Computed values

trigonal In₂NAs in P3m1 was studied in PET-OMat-S (machine-learned potential), where its enthalpy of formation equals 0.12 eV/atom. Within PBE, a (010)-oriented surface of orthorhombic Pd₄Co₂Si₃ in Amm2 (10.3 Å film) (remark: doubtful: it includes the strain energy of another functional's geometry) is found to have a specific surface energy of 2.00 J/m^2. Within vdW-DF-C09, a Sb(Sn) center in berndtite (stannic sulfide) in P3̄m1 (under -2.4% of biaxial strain in the (0001) plane, 1 in 9) (remark: doubtful: it includes the strain energy of another functional's geometry) is found to have an energy of substitution of 1.11 eV. A (101̄0)-oriented surface of rhombohedral TiNbC₂ in R3̄m (5.4 Å film) was studied in PBE, where its work function φ equals 4.01 eV. Within AM05, a C(P) center in rhombohedral Na₄HgP₂ in R3̄m (1 in 8) is found to have a total magnetic moment per cell of 1 μB and a maximum local spin moment of 0.597 μB. tetragonal Nb₅CrGa₂ in P4̄m2 was studied in PBEsol, where its magnetization M equals 0.20 μ_B/atom. Within PBEsol, the (100) surface of PtNiGeSi in Pmn21 (3.5 Å film) is found to have a specific surface energy of 1.37 J/m^2. Within PET-OMat-S (machine-learned potential), trigonal Cr₄MoW₃N₈ in P3̄m1 is found to have a G_H of 191.9 GPa, a Young's modulus (Voigt–Reuss–Hill average) of 468.7 GPa, a C11 of 430.0 GPa, a C12 of 119.5 GPa, a C13 of 213.6 GPa and a C33 of 680.0 GPa. Within LDA, orthorhombic In₂Ga₃P₂Sb₃ in Imm2 (remark: doubtful: it includes the strain energy of another functional's geometry) is found to have a ΔH_mix relative to In₅P₂Sb₃ (Imm2) and Ga₅P₂Sb₃ (Imm2) of -6.224 meV per atom. Within SevenNet-0 (machine-learned potential), tetragonal TaNbAs₂O₁₀ in P4mm is found to have an enthalpy of formation of -1.96 eV/atom. rhombohedral Si₂CGe in R3m was studied in r2SCAN, where its N(E) within ~0.4 eV of E_F equals 0.080 states/eV per atom. Within PBEsol, trigonal Cs₄BaNa₇ in P3̄m1 is found to have a N(E) within ~0.4 eV of E_F of 0.700 states/eV per atom and a ΔH_mix relative to CsBa₂ (P63/mmc) and CsNa₂ (P63/mmc) of 14.88 meV per atom. A Cu(Zn) center (site 3 of 5) in monoclinic CdZn₅Se₅Te in Cm (6.67% Cu) was studied in LDA, where its theoretical largest gap near E_F equals 0.793 eV and its theoretical highest occupied to lowest unoccupied eigenvalue gap equals 0.000 eV. Within LDA, a sheet of SnGeSe2 in Pmc21 (3 layers) is found to have a theoretical direct gap E_g,dir of 0.620 eV. A (11-20) film of CdS (about 8 Å thick) was studied in HSE03, where its theoretical bandgap equals 2.62 eV. monoclinic ScIn₃Ga₂N₆ in Cm was studied in PBEsol, where its ρ_calc equals 6.119 g/cm^3, its average nearest-neighbor distance equals 2.017 Å, its lattice parameter a equals 12.49 Å, its lattice parameter b equals 3.403 Å, its cell length c equals 8.081 Å and its lattice angle β of the conventional cell equals 104.4 deg. Within PBE, In2GaAlS6 in R3 is found to have a ρ_calc of 4.220 g/cm^3, an average nearest-neighbor distance of 2.464 Å, a lattice parameter a of 6.384 Å, a cell length c of 17.35 Å and an average distance d_avg from S to the 4 nearest atoms of 2.565 Å. A V(Sn)× center in orthorhombic Sn₂SiGeO₈ in Immm (24-atom cell) was studied in LDA (remark: doubtful), where its theoretical largest gap near E_F equals 0.566 eV. The (100) surface of Y2O2Te in I4/mmm (7.8 Å film) was studied in r2SCAN (remark: doubtful: it includes the strain energy of another functional's geometry), where its specific surface energy equals 1.20 J/m^2. A V(O)× center (site 1 of 2) in orthorhombic ordered Ge₀.₅Si₀.₅O₂ in C222₁ (24-atom cell) was studied in HSE06@PBE, where its theoretical largest gap near E_F equals 6.100 eV and its theoretical highest occupied to lowest unoccupied eigenvalue gap equals 6.100 eV. Measurements on bulk SiO2 (P42/mnm) find an optical gap of 8.75 eV (single crystal, 290 K, optical absorption threshold). A (0001)-oriented surface of alpha-quartz silicon(IV) oxide in P3₂21 (9.1 Å film) was studied in PBE+D3(BJ), where its theoretical direct gap E_g,dir equals 4.008 eV. Within LAK, a Ga(Ge) center (site 2 of 4) in tetragonal Ge₃C in P4̄m2 (16.7% Ga) is found to have a N(E) within ~0.4 eV of E_F of 0.132 states/eV per atom. Within PET-OMat-S (machine-learned potential), a Si(Sn)× center in trigonal ordered Si₀.₅Ge₀.₂₅Sn₀.₂₅ in P3m1 (36-atom cell, from the pure elements) is found to have a formation energy of -0.27 eV. Within HSE06@PBE, a (112̄0)-oriented surface of trigonal lanthanum lutetium oxide in P3m1 (5.6 Å film) is found to have an EA of 1.29 eV.